Calculated properties

Within r2SCAN+rVV10, orthorhombic Cd2ZnTe2Se (space group Cmc21) is found to have a computed least direct gap of 1.32 eV.
Within a learned potential, on slabs that it relaxed and DFT didn't, rhombohedral NaSc4N3 (space group R-3m) is found to have a share of the equilibrium shape on its main form of face, from slabs that a learned potential relaxed and DFT didn't of 45 %, an elongation of the equilibrium shape, from slabs that a learned potential relaxed and DFT didn't of 1 and a sphericity of the equilibrium shape, from slabs that a learned potential relaxed and DFT didn't of 0.80.
Within r2SCAN+U+rVV10, Cu2Si5O11 (space group P2221) is found to have a magnetic moment of 0.00 μB per atom.
In the lab, CaB2O4 (Pbcn) shows a volume of 10.98 Å³/atom (diffraction). Within r2SCAN+rVV10, calcium metaborate-I is found to have a volume of 10.8 Å³ per atom.
monoclinic NaTaMoO6 (space group Cc) was studied in HSE, where its computed band gap equals 3.59 eV.
Within HSE, Al3AsTe3 (space group C2221) is found to have a computed least direct gap of 1.72 eV.
Within r²SCAN, trigonal Tl2Sc6Sb3Se6 (0001) (space group P-31m) is found to have a work function of 3.73 eV.
Within DFT-LDA, V2Re (space group I4/mmm) is found to have a density of 12.27 g/cm³, an energy above competing phases of -12 meV/atom and a states at Fermi level of 0.41 per eV per atom.
Within r²SCAN, tetragonal Ru2PtGa4 (space group I4/mmm) is found to have a formation energy of -0.43 eV per atom.
Within r²SCAN, rhombohedral Ti5Ta2Si2N10 (0001) (space group R-3m) is found to have a work function of 5.28 eV.
rhombohedral HgPdF6 (space group R-3) was studied in r2SCAN+rVV10, where its volume equals 13.4 Å³ per atom.
Within r²SCAN, the He interstitial (He_{i}) in hexagonal vanadium monosulfide (space group P63/mmc) is found to have a binding energy of one added He atom of -2.39 eV, a volume that one added He atom takes up of 9.6 Å³ and a change of the cell's net moment with one He atom added of 0.00 μB.
Within r²SCAN, interstitial H in TaVC2 (space group R-3m) is found to have a binding energy of one added H atom of -1.34 eV, a volume that one added H atom takes up of 3.5 Å³ and a change of the cell's net moment with one H atom added of 0.28 μB.
Hf6Ga3Ge7Te2 (space group I-4m2) was studied in r2SCAN+rVV10, where its density equals 10.11 g/cm³, its energy above competing phases equals 18 meV/atom, its cohesive energy equals 5.20 eV/atom and its states at Fermi level equals 0.30 per eV per atom.
Measurements on V2O5 (Pmmn) find a bulk modulus of 50 GPa. shcherbinaite (vanadium pentoxide) was studied in r2SCAN+U+rVV10, where its bulk modulus equals 79 GPa.
NbCoAl (space group Pnma) was studied in r²SCAN, where its volume equals 14.2 Å³ per atom.